DFT results

B3P2As [Imm2] / PET-OMat-S+D3(BJ) (machine-learned potential) / lowest optical phonon at the zone centre (negative if imaginary): 221.0 cm⁻¹
4H-elemental silver [P6_3/mmc] / LAK / calculated band gap: 0.0 eV [experiment: Ag (Fm-3m): band gap = 0 eV (a metal, no gap)]
ordered Na0.5Li0.5Ta0.5Nb0.5O3 [R3], (0001)-plane biaxial strain: -2.4%, cell clamped out of plane / DFT-PBE / electron effective mass: 1.47 m_e
GeSiCSn [Cm], at 10 GPa / DFT-r2SCAN / longest distance from Ge to its first shell of neighbours: 3.057 Å / change in volume: -10.85 %
ordered Ge0.5Si0.5O2 [Cmmm], uniaxially strained by +3% along [010] / DFT-PBEsol / lattice constant a: 6.083 Å / lattice constant b: 6.313 Å / lattice constant c: 2.764 Å / density: 5.155 g/cm³ / mean distance to the nearest neighbour: 1.814 Å / shortest distance from Si to its first shell of neighbours: 1.804 Å
TaSiC2 [P3m1], (0001) in-plane biaxial strain of -2.4% / DFT-PBEsol / volume: 12 Å³/atom
Ge3SiO8 [P2/m], +2.4% biaxial strain in the (010) plane / rSCAN / hole mass (harmonic mean over directions): 1.365 m_e
GaAl5As6 [Pmm2], (001) in-plane biaxial strain of -1.5% / PBE+D3(BJ) / calculated band gap: 1.4 eV
Hf3Zr5Si8 [Pm] / PET-MAD-S 1.6 (machine-learned potential) / formation energy: -0.9 eV/atom
NbNiAl2 [I-4m2], (001) in-plane biaxial strain of +3% / MACE-MPA-0 (machine-learned potential) / lowest optical phonon at the zone centre (negative if imaginary): 124.3 cm⁻¹
GaAlO3 [R3c], -0.5% uniaxial strain along [1-100] / DFT-PBEsol / energy relative to the unstrained cell: 0.241 meV/atom / uniaxial stress, positive in tension: -1.715 GPa
ordered Hf0.5Zr0.5O2 [P-4m2], +1.2% shear deformation between [001] and [110] / HSE06@PBE / calculated smallest direct gap: 6.406 eV
MgZnAsF [P3m1], at 4 GPa / HSE06@PBE / calculated band gap: 1.4 eV
Mg4PCl5 [P-62m] / DFT-PBE / shear modulus (Hill average): 12.38 GPa / Young's modulus (Hill average): 33.05 GPa / elastic constant C11: 45.74 GPa / elastic constant C12: 35.38 GPa / elastic constant C13: 14.15 GPa
W2AuAl5 [P4/mmm], (001) in-plane biaxial strain of +1.5% / EAM (force field) / volume: 17 Å³/atom
ordered W0.5Mo0.5O3, two-dimensional (2D) nanosheet, biaxial strain ε∥ = +1.5% / revTPSS (remark: doubtful) / ionization potential: 8.3 eV